Formula; Space group; System; Functional; Remark; Result; experimental value
Al6Pt6W; Cm, #8; under biaxial strain of -3% in the (001) plane; DFT (PBEsol); doubtful; "lattice constant c 6.708 Å; minimum distance from W to its nearest neighbors 2.658 Å"; -
BiFeO3; R3c; +2% biaxial strain in the (10-10) plane; DFT-LDA; -; "lattice constant c 13.32 Å; volumetric mass density 9.331 g/cm^3; average nearest-neighbour interatomic distance 1.996 Å; minimum distance from O to its nearest neighbors 1.894 Å; longest center-to-vertex distance in the O coordination polyhedron 1.972 Å; ε⊥ (normal to the (10-10) plane) -1.907 %"; "unstrained BiFeO3 (R3c): density 8.31 g/cm³ (polycrystal, pycnometer); unstrained BiFeO3 (R3c): a = 5.58, c = 13.872 Å (295 K, diffraction)"
CoFe3; R-3m, #166; uniaxially strained by -0.5% along [11-20]; DFT (PBE); -; "lattice constant c 24.24 Å; volumetric mass density 8.743 g/cm^3; average nearest-neighbour interatomic distance 2.462 Å; minimum distance from Co to its nearest neighbors 2.471 Å; longest center-to-vertex distance in the Co coordination polyhedron 2.493 Å; mean lateral strain ε_lat 0.119 %"; -
YSc2N3; P4/mmm; +0.75% biaxial strain in the (100) plane; DFT (PBEsol); -; "lattice constant c 13.89 Å; volumetric mass density 4.930 g/cm^3; average nearest-neighbour interatomic distance 2.255 Å; minimum distance from Sc to its nearest neighbors 2.191 Å; longest center-to-vertex distance in the Sc coordination polyhedron 2.392 Å; ε⊥ (normal to the (100) plane) -0.356 %"; -